Crystal	Space group	System	measured	Theory	Remark	Result
orthorhombic ordered CaSe₀.₂₅Te₀.₇₅	Cmmm	-	-	DSH	-	computed smallest direct gap 2.618 eV
Sr4O2TeSe	Amm2	-	-	HSE	-	computed smallest direct gap 2.421 eV; median optical excitation energy 6.504 eV
wurtzite HgS	-	-	HgS (P3121): band gap 2.1 eV (red form)	HSE	-	computed smallest direct gap 0.454 eV
rhombohedral HfO₃Zn	R3̄	-	-	r2SCANh	-	computed smallest direct gap 5.819 eV
monoclinic ordered FeTe₀.₅Se₀.₅S	Pm	-	-	HSE	doubtful	computed smallest direct gap 0.528 eV
orthorhombic ordered Cd₀.₇₅Hg₀.₂₅S	Amm2	-	-	HSE	-	computed smallest direct gap 1.765 eV; median optical excitation energy 6.658 eV
C10H4Cl5NO2S	P-1	-1% uniaxial strain along [001]	-	rVV10	-	computed smallest direct gap 2.014 eV
C9H14Br6N2O4	P21	on the lattice of C9H14Cl6N2O4	-	HSE06+D3(BJ)	-	computed smallest direct gap 4.298 eV
21H-CSi	-	(0001) biaxial strain, ε = -2%	unstrained CSi (cubic, F-43m): smallest direct gap 6.0 eV (300 K)	HSE	-	computed smallest direct gap 3.690 eV; elastic strain energy 16.91 meV per atom; average in-plane stress (tensile positive) -13.68 GPa
trigonal Al₅As₅InSb	P3m1	at a pressure of 1 GPa	-	PBE0	-	computed smallest direct gap 1.928 eV; median optical excitation energy 5.513 eV
orthorhombic Al₂O₅Si	Cmcm	-	Al2O5Si (Pnma): band gap 9.1 eV (single crystal, XPS valence edge plus core-level electron energy loss onset); Al2O5Si (Pnnm): longitudinal speed of sound 9.76 km/s (Voigt average of Brillouin elastic constants of Vaughan and Weidner); Al2O5Si (sillimanite, Pnma): shear modulus 95.1 GPa (single crystal, Voigt average of single-crystal stiffnesses, Brillouin scattering), Young's modulus 236 GPa (single crystal, isotropic average), Poisson's ratio 0.2705 (single crystal, isotropic average)	HSE	-	computed smallest direct gap 7.711 eV; hole conductivity effective mass (directional harmonic mean) 1.953 m_e; Hill shear modulus 129.8 GPa; VRH-averaged elastic modulus E 329.6 GPa; ν_VRH 0.270; polycrystalline P-wave velocity 10.60 km/s
triclinic C₆H₆Br₂N₂O	P1̄	-	-	HSE06+D3	-	computed smallest direct gap 4.017 eV
BeCd5Te6	P3m1	-	-	B1WC	-	computed smallest direct gap 1.662 eV
rhombohedral La₂MgO₆Ti	R3̄	at the lattice parameters of MgLa₂SnO₆	-	GGA-PBEsol	-	computed smallest direct gap 3.202 eV
orthorhombic SSeSi	Pbcm	Pbcm ordered phase, 33% dissimilar pairs	-	HSE06+D3	-	computed smallest direct gap 3.675 eV
β-PbO	Pbcm	+1% uniaxial strain along [010]	unstrained PbO (P4/nmm): smallest direct gap 2.84 eV (300 K, optical absorption)	HSE	-	computed smallest direct gap 3.256 eV; median optical excitation energy 6.186 eV
tetragonal SrTiO3	I4/mcm	at 3 GPa	SrTiO3 (perovskite, I4/mcm) at ambient pressure: band gap 3.26 eV (single crystal, 3 K, optical absorption)	HSE	-	computed smallest direct gap 3.404 eV
MgCd7Te8	I-42m	-	-	HSE	-	computed smallest direct gap 1.716 eV
triclinic C₇H₅NO₅	P1̄	(001) plane strained biaxially by +1.5%, remaining dimensions unchanged	-	LDA	-	computed smallest direct gap 2.637 eV
tetragonal GeMn₂Se₄	I4̄2m	-	-	LDA	-	computed smallest direct gap 0.992 eV
tetragonal FrMnSb	P4/nmm	-	-	HSE	-	computed smallest direct gap 1.384 eV; maximum local spin moment 4.301 Bohr magnetons
monoclinic Al₂S₃Te₂	C2/m	-	-	r2SCANh	-	computed smallest direct gap 1.576 eV
rhombohedral AsS₃Tl₃	R3m	(0001) biaxial strain, ε = +0.8%	-	HSE06@PBE	-	computed smallest direct gap 1.296 eV
Ca2SnMg2Se5	I4mm	-	-	HSE	-	computed smallest direct gap 0.733 eV
trigonal C₆FeP₆Sn₂	P3̄1m	-	-	HSE	-	computed smallest direct gap 1.432 eV
orthorhombic NbO₇Y₃	Pnma	-	-	HSE	-	computed smallest direct gap 4.525 eV
monoclinic K₂SeSnTe	P2₁/m	+2.25% uniaxial strain parallel to [010]	-	r²SCAN	-	computed smallest direct gap 1.309 eV
tetragonal AgFRaS	P4/nmm	+3% [001] uniaxial strain, lateral dimensions fixed	-	HSE	-	computed smallest direct gap 2.180 eV; hole conductivity effective mass (directional harmonic mean) 0.823 m_e; elastic strain energy 3.865 meV per atom; uniaxial stress (tension positive) 1.955 GPa
tetragonal ordered Hg₀.₂Zn₀.₈S	I4̄	-	-	rMGGAC	-	computed smallest direct gap 2.479 eV
monoclinic O₆P₄S	P2₁/c	-	-	RS-DDH	-	computed smallest direct gap 6.154 eV
rutile O₂Sn	-	-	band gap 3.6 eV (300 K, optical)	GGA-PBEsol	-	computed smallest direct gap 0.876 eV
tetragonal C₂HgN₂	I4̄2d	-	-	r2SCAN+D3(BJ)	-	computed smallest direct gap 5.179 eV